Within r²SCAN+D3(BJ), 4H-germanium is found to have a volume of 22.6 Å³ per atom. In the lab, Ge (Fd-3m) shows a volume of 22.64 Å³/atom (298 K, diffraction).
Ge2Bi2Te5 (space group Cm) was studied in DFT (PBE), where its volume equals 33.8 Å³ per atom.
Within PW91, LiSbSe2 (space group P21/m) is found to have a volume of 24.6 Å³ per atom.
Within PBE+D3(BJ), Hf2Se3Te (space group Cm) is found to have a volume of 25.5 Å³ per atom.
Within r2SCAN meta-GGA, ThIrCd (space group P-62m) is found to have a volume of 22.4 Å³ per atom.
calcium nitride chloride (Ca2NCl) (space group R-3m) was studied in r²SCAN+D3(BJ)-ATM, where its volume equals 18.7 Å³ per atom.
silicon (Si) was studied in r2SCAN meta-GGA, where its volume equals 20.1 Å³ per atom. In the lab, it shows a volume of 20.02 Å³/atom (diffraction).
SrNi2Ge2 (space group I4/mmm) was studied in DFT (PBEsol), where its volume equals 17.3 Å³ per atom.
BaSrCa2Ti4O12 (space group I4/mmm) was studied in SevenNet-0+D3(BJ) (machine-learned potential), where its volume equals 12.0 Å³ per atom.
AuNiPdSn (space group P3m1) was studied in DFT (PBEsol), where its volume equals 17.7 Å³ per atom.
Within PET-MAD-S 1.6 (machine-learned potential), AlInN2 (space group P4/mmm) is found to have a volume of 10.6 Å³ per atom.
Within DFT (PBEsol), KLaTi2O6 (space group I-42m) is found to have a volume of 11.7 Å³ per atom.
Fe2SiP (space group Pmc21) was studied in PET-MAD-S 1.6 (machine-learned potential), where its volume equals 11.0 Å³ per atom.
Within MACE-MPA-0 (machine-learned potential), BaSrZrTiO6 (space group Pm) is found to have a volume of 13.9 Å³ per atom.
Rb2PdC2 (space group P-3m1) was studied in r2SCAN meta-GGA, where its volume equals 26.5 Å³ per atom. In the lab, it shows a volume of 26.30 Å³/atom (diffraction).
In3GaP4 (space group Cm) was studied in MACE-MPA-0 (machine-learned potential), where its volume equals 25.3 Å³ per atom.
Within DFT (PBE), Ga2AlP3 (space group Imm2) is found to have a volume of 20.9 Å³ per atom.
MgAg2 (space group C2/m) was studied in DFT (PBE), where its volume equals 18.4 Å³ per atom.
Within DFT (PBEsol), Pt2GeSi (space group P21/m) is found to have a volume of 15.5 Å³ per atom.
Al6Ga2Te2Se3S3 (space group P3m1) was studied in PBE+D3(BJ), where its volume equals 24.7 Å³ per atom.
Within DFT (PBEsol), Li2TaNbO6 (space group Amm2) is found to have a volume of 13.9 Å³ per atom.
Within Stillinger-Weber (force field), Cd2SeS (space group Cm) is found to have a volume of 26.2 Å³ per atom.
A15 triniobium aluminide (space group Pm-3n) was studied in DFT (PBEsol), where its volume equals 17.0 Å³ per atom.
wurtzite magnesium telluride was studied in MACE-MPA-0 (machine-learned potential), where its volume equals 34.5 Å³ per atom. In experiments on MgTe (P63mc), the volume is 33.00 Å³/atom (diffraction).